First-principles data

Task: estimate the r²SCAN result for Au₂Si₂U (I4/mmm, #139).
Answer: largest atomic magnetic moment 2.59 Bohr magnetons and absolute DOS spin polarization at EF 34 %
In experiments on Au2Si2U (I4/mmm), the ordered moment is 0.9 μB (for U, give or take 0.1, in an up-up-down pattern of equal moments, at 2 K, by neutron diffraction and magnetisation, on a single crystal).

Task: estimate the r²SCAN result for Ge₆Mn₆Ti (P-62m, #189).
Answer: atomic volume 17.1 A^3/atom

Q: What does PBEsol+DMFT at 600 K with a fixed double counting give for Fe₂ReV (F-43m, #216) (double counting: fixed, kelvin: 600)?
A: The minimum of the magnetic-ion character at the VBM and at the CBM (DMFT, 0 if gapless or if the gap is set by a wide band) is 0.0 %.

Q: What does r²SCAN give for CoReTa₂ (Fm-3m, #225) (spin-unpolarized)?
A: The atomic volume is 15.2 A^3/atom.

Q: What does r2SCANh give for As₃Li₁₅Sb₂ (C2/m, #12)?
A: The E_f is -0.79 eV per atom.

Q: What does GGA-PBE give for L-antimony(III) oxide fluoride?
A: The atomic volume is 18.5 A^3/atom.
Experiment gives SbOF (Pnma) a volume of 16.62 Å³/atom (diffraction).

Task: estimate the r2SCAN+rVV10 result for AsNa (P2₁2₁2₁, #19).
Answer: atomic volume 23.6 A^3/atom

Task: estimate the r²SCAN result for CdFe3S4 (P-43m) (remark: the magnetic order is undecided).
Answer: magnetization M 0.00 Bohr magnetons per atom

Q: What does r²SCAN give for trimolybdenum phosphide (Pm-3n, #223)?
A: The atomic volume is 14.3 A^3/atom.
Experimentally, Mo3P (I-42m) has a volume of 14.46 Å³/atom (173 K, diffraction).

Task: estimate the r2SCAN+D3 result for MgSi(OH)6 (R3).
Answer: atomic volume 6.9 A^3/atom

Task: estimate the r²SCAN result for Cu₃ScSe₃ (C2/m, #12) (spin-unpolarized).
Answer: calculated electronic band gap 0.89 eV

Q: What does HSE give for Pd2SeS3 (P21)?
A: The calculated electronic band gap is 0.84 eV.

Task: estimate the a test of r2SCAN+U+rVV10's magnetic order (no splitting calculated) result for tungsten(IV) chloride (C2, #5).
Answer: mean altermagnetic spin-splitting energy calculated with the HSE06 hybrid functional 0.000 eV

Task: estimate the GGA-PBE result for Be₂C₂Ce (Fddd, #70).
Answer: calculated electronic band gap 0.00 eV

Task: estimate the r2SCAN+rVV10 result for K₄PdSe₄Te (Pmmm, #47).
Answer: atomic volume 28.5 A^3/atom

Q: What does GGA-PBE give for Fe2CoGe (F-43m)?
A: The largest atomic magnetic moment is 2.67 Bohr magnetons, the saturation magnetic polarisation Js is 1.28 T, the absolute DOS spin polarization at EF is 32 % and the energetic preference for ferromagnetism over the lowest-lying alternative ordering is 111 meV per magnetic atom.
As measured, it has a saturation moment per atom of 1.25 μB (polycrystal, 5 K, SQUID magnetometry at 5 T).